crystal & symmetry & system & method & remark & result & measured \\
\hline
BaLaFeTiO6 & I-4 & - & r²SCAN & not the ground state & energy of formation -3.1 eV per atom & - \\
AsBiCl2Te2 & Cm & - & HSE06+D3(BJ) & - & energy of formation -0.5 eV per atom & - \\
Ni2Cu & Immm & - & HSE & - & density of states within about 0.2 eV of the Fermi level 0.335 states/eV per atom; spin polarisation near the Fermi level -27.29 %; largest spin moment on one atom 0.923 μB & - \\
FeSi & P63/mmc & started as wurtzite & WC & - & density of states within about 0.2 eV of the Fermi level 1.092 states/eV per atom; mean Fermi velocity 2.774 10⁵ m/s; spin polarisation near the Fermi level -50.29 %; largest spin moment on one atom 1.363 μB & - \\
monoclinic GdHO$_{2}$ & P2$_{1}$/m, No. 11 & - & PBEsol+SOC & - & largest spin moment on one atom 6.743 μB; largest orbital moment on one atom, in size 0.014 μB & - \\
perovskite bismuth indate & Pna2$_{1}$, No. 33 & -0.8% strain applied along the [010] axis & r²SCAN & - & hole mass (harmonic mean over directions) 2.378 m_e; energy relative to the unstrained cell 0.430 meV/atom; uniaxial stress, positive in tension -1.077 GPa & - \\
monoclinic elemental tin (Sn) & C2/m, No. 12 & - & SCAN+rVV10 & - & density of states within about 0.2 eV of the Fermi level 0.082 states/eV per atom & - \\
rhombohedral Ag$_{2}$SnWO$_{6}$ & R3, No. 146 & - & r²SCAN & doubtful & hole mass (harmonic mean over directions) 2.581 m_e & - \\
rhombohedral La$_{2}$Sb$_{2}$Te$_{3}$ & R$\bar{3}$m, No. 166 & - & rVV10 & - & energy of formation -0.3 eV per atom & - \\
monoclinic Cs$_{2}$NiIClBr$_{2}$ & Pm, No. 6 & - & GGA-PBEsol & - & volume 40 Å³ per atom & - \\
SO2 & Aea2 & at 2 GPa & PBEsol+D3 & - & hole mass (harmonic mean over directions) 1.450 m_e & - \\
monoclinic La$_{4}$Co$_{2}$ZnCd$_{2}$ & Pm, No. 6 & +3% biaxial strain parallel to (001) & WC & - & density of states within about 0.2 eV of the Fermi level 0.859 states/eV per atom & - \\
tetragonal Lu$_{2}$MoO$_{6}$ & I$\bar{4}$2m, No. 121 & - & r²SCAN & - & shear modulus (Hill average) 38.90 GPa; Young's modulus (Hill average) 106.9 GPa; elastic constant C11 176.7 GPa; elastic constant C12 126.7 GPa; elastic constant C13 111.7 GPa & - \\
triclinic CuAgCdGeSe$_{2}$Te$_{2}$ & P1, No. 1 & - & r²SCAN & - & volume 27 Å³ per atom & - \\
triclinic C$_{24}$H$_{16}$F$_{4}$I$_{2}$N$_{2}$ & P$\bar{1}$, No. 2 & uniaxial ε_[010] = +2.4%, ε$_{⊥}$ = 0 & rVV10 & doubtful & hole mass (harmonic mean over directions) 3.433 m_e & - \\
monoclinic InGaB$_{4}$As$_{6}$ & Cm, No. 8 & -1% strain applied along the [001] axis & HSE & - & lattice constant a 6.320 Å; lattice constant b 10.88 Å; lattice constant c 6.258 Å; density 5.587 g/cm³; mean distance to the nearest neighbour 2.146 Å; shortest distance from As to its first shell of neighbours 2.074 Å & - \\
rhombohedral CdPbCl$_{6}$ & R$\bar{3}$, No. 148 & - & HSE & - & elastic constant C33 46.14 GPa; elastic constant C44 14.89 GPa; Poisson's ratio (Hill average) 0.257; longitudinal speed of sound in a polycrystal 2.951 km/s; transverse speed of sound in a polycrystal 1.687 km/s; elastic Debye temperature 186.7 K & - \\
monoclinic AuPTe & Cm, No. 8 & +1.2% strain applied along the [010] axis & r²SCAN & doubtful: it relaxed to a cell whose proportions differ from the given one's by over 8% & volume 25 Å³ per atom & - \\
hexagonal Sc$_{3}$Zr$_{3}$VBi$_{2}$ & P$\bar{6}$2m, No. 189 & - & GGA-PBEsol & - & density of states within about 0.2 eV of the Fermi level 0.988 states/eV per atom & - \\
Ti$_{2}$AlC MAX phase & P6$_{3}$/mmc, No. 194 & -2% strain applied along the [1$\bar{1}$00] axis & HSE & - & computed band gap 0.0 eV & unstrained Ti2AlC (MAX phase, P63/mmc): band gap = 0 eV (a metal, no gap) \\
trigonal NaLiHfF$_{6}$ & P312, No. 149 & - & TPSS & doubtful & hole mass (harmonic mean over directions) 2.417 m_e & - \\
Cu2GaFeO4 & P-6m2 & +2.25% shear strain between [1-100] and [0001] & r²SCAN & - & net moment 0.6 μB per atom & - \\
Ca3La6BC2Sn3 & C2/m & - & r²SCAN & - & density of states within about 0.4 eV of the Fermi level 0.435 states/eV per atom & - \\
CuAl2-type iron digermanide & - & shear strain of +4.5% between the [110] and [001] directions & r²SCAN & - & density of states within about 0.2 eV of the Fermi level 0.405 states/eV per atom; spin polarisation near the Fermi level -8.87 %; largest spin moment on one atom 1.950 μB & unstrained FeGe2 (I4/mcm): ordered moment = 1.2 μB (for Fe) \\